Q: What does PBE+D3(BJ) give for PbFCl-type SrFI (remark: doubtful: it relaxed to a cell whose proportions differ from the given one's by over 8%)?
A: The theoretical band gap is 4.33 eV.

Q: What does DFT (PBE) give for CaBaHf2O6 (P4/mmm, tetragonal)?
A: The elastic constant C33 is 330.1 GPa, the elastic constant C44 is 68.96 GPa, the Poisson's ratio (Hill average) is 0.262, the longitudinal speed of sound in a polycrystal is 6.222 km/s, the transverse speed of sound in a polycrystal is 3.532 km/s and the elastic Debye temperature is 481.6 K.

Task: estimate the MACE-MPA-0 (machine-learned potential) result for WMo (Pmmm) (-4.5% biaxial strain in the (100) plane, other dimensions held).
Answer: energy relative to the unstrained cell 189.1 meV/atom and mean in-plane stress, positive in tension -47.28 GPa

Q: What does DFT-LDA give for InGaAl2N4 (P3m1, trigonal)?
A: The lattice constant a is 3.200 Å, the lattice constant c is 10.50 Å, the density is 5.255 g/cm³ and the mean distance to the nearest neighbour is 1.916 Å.

Task: estimate the MACE-MPA-0 (machine-learned potential) result for WTa5Cr2N8 (C2/m, monoclinic).
Answer: energy of formation -0.77 eV/atom

Task: estimate the SCAN result for KH2PO3Te (Cm, monoclinic) (under uniaxial strain of +2.4% in the [010] direction).
Answer: mean electron mass 0.64 m_e

Q: What does DFT (PBE) give for AuPdIn8 (C222, orthorhombic)?
A: The volume is 25.1 Å³/atom.

Q: What does PET-MAD-S 1.6 (machine-learned potential) give for ordered Sn0.375Si0.125Ge0.5 (Cm, monoclinic) (under uniaxial strain of -1.5% in the [010] direction)?
A: The volume is 27.0 Å³/atom.

Q: What does RPBE give for LiPbN (P42/mmc) (remark: doubtful: it includes the strain energy of another functional's geometry)?
A: The energy of formation is 0.33 eV/atom.

Q: What does DFT (PBE) give for K5LiSe3 (P-62m) (at 2 GPa)?
A: The volume is 32.0 Å³/atom.

Q: What does WC give for Mg2ZnO3 (Immm, orthorhombic) (remark: doubtful: it includes the strain energy of another functional's geometry)?
A: The energy of formation is -2.31 eV/atom.

Task: estimate the DFT (PBEsol) result for ordered PdTe0.5Se0.5 (P-6m2, hexagonal) (external pressure of 3 GPa).
Answer: density of states within about 0.4 eV of the Fermi level 0.702 states/eV per atom

Q: What does DFT (PBE) give for Li2SnMoO6 (R3, rhombohedral)?
A: The lowest optical phonon at the zone centre (negative if imaginary) is 149.6 cm⁻¹, the mean electronic relative permittivity is 5.830, the long-wavelength refractive index (mean over directions) is 2.414 and the birefringence (extraordinary less ordinary index) is 0.068.

As measured, GeO2 (P42/mnm) has a band gap of 4.68 eV (rutile, 10 K, optical absorption).
Q: What does DFT-LDA give for argutite (GeO2)?
A: The theoretical band gap is 1.11 eV.

In the lab, BN (P63/mmc) shows a formation enthalpy of -254 kJ/mol (hexagonal (graphite-like)).
Q: What does PET-MAD-S 1.6 (machine-learned potential) give for h-BN (P63/mmc) (remark: doubtful: it includes the strain energy of another functional's geometry)?
A: The energy of formation is -1.40 eV/atom.

Task: estimate the DFT (PBE) result for Ge5Si3 (Cm) (-1.5% biaxial strain in the (001) plane).
Answer: lattice constant a 26.75 Å, lattice constant b 3.923 Å, lattice constant c 6.922 Å, density 4.219 g/cm³, mean distance to the nearest neighbour 2.408 Å and shortest distance from Ge to its first shell of neighbours 2.400 Å

As measured, unstrained BaFe2S3 (Cmcm) has a volume of 21.70 Å³/atom (diffraction).
Q: What does DFT (PBE) give for BaFe2S3 (Cmcm, orthorhombic) (under uniaxial strain of -0.75% in the [100] direction) (remark: doubtful)?
A: The volume is 20.2 Å³/atom.

Q: What does rev-vdW-DF2 give for BiSbSe3 (R3m) (remark: without LO-TO splitting)?
A: The top optical phonon is 189 cm-1.

Task: estimate the MACE-MPA-0 (machine-learned potential) result for Cs2MoTlF6 (Fm-3m, cubic).
Answer: bulk modulus 26 GPa

Q: What does SevenNet-l3i5 (machine-learned potential) give for ordered NiGe0.5Si0.5 (Pmc21, orthorhombic)?
A: The bulk modulus is 164 GPa.

Task: estimate the r2SCAN+rVV10 result for MoTiSe3Te (P21/m) (-1% uniaxial strain along [100]).
Answer: density of states within about 0.4 eV of the Fermi level 0.281 states/eV per atom

Q: What does EAM (force field) give for PdFe (Pm-3m) (remark: not the ground state)?
A: The shear modulus (Hill average) is 42.67 GPa, the Young's modulus (Hill average) is 118.1 GPa, the elastic constant C11 is 186.7 GPa, the elastic constant C12 is 162.0 GPa, the elastic constant C44 is 91.28 GPa and the Poisson's ratio (Hill average) is 0.384.

Q: What does r2SCAN+rVV10 give for ordered In0.25Ga0.75S (P3m1, trigonal) ((0001) plane strained biaxially by -1%)?
A: The hole mass (harmonic mean over directions) is 0.470 m_e, the energy relative to the unstrained cell is 2.169 meV/atom and the mean in-plane stress, positive in tension is -1.447 GPa.

Task: estimate the GFN1-xTB (tight binding) result for Ge5C3 (P3m1, trigonal).
Answer: bulk modulus 72 GPa

Task: estimate the MACE-MPA-0+D3(BJ) (machine-learned potential) result for LaLuO3 (C2/m, monoclinic).
Answer: lowest optical phonon at the zone centre (negative if imaginary) 47.94 cm⁻¹

Task: estimate the PET-MAD-S 1.6 (machine-learned potential) result for Ge7C (P3m1, trigonal) ((0001) plane strained biaxially by +1.6%).
Answer: volume 20.6 Å³/atom

Q: What does PBE+D3(BJ) give for ScAu2P2As (P-6m2, hexagonal)?
A: The energy of formation is -0.14 eV/atom.

Task: estimate the HSE03 result for KAgTe (P4/nmm, tetragonal) (+1.5% strain along [100], no Poisson relaxation).
Answer: theoretical smallest direct gap 1.393 eV

Q: What does DFT (PBE) give for GaAlBi2 (P3m1)?
A: The volume is 33.4 Å³/atom.

Q: What does SevenNet-l3i5 (machine-learned potential) give for Be2Ti (Fd-3m, cubic) (external pressure of 9 GPa)?
A: The volume is 10.1 Å³/atom.

Q: What does MACE-MPA-0 (machine-learned potential) give for BaSrZrSnO6 (P42/m)?
A: The energy of formation is -2.88 eV/atom.

When TiSe2 (P-3m1) is measured, the volume is 21.80 Å³/atom (diffraction).
Task: estimate the r2SCAN meta-GGA result for TiSe2 (P42/nmc, tetragonal).
Answer: volume 21.4 Å³/atom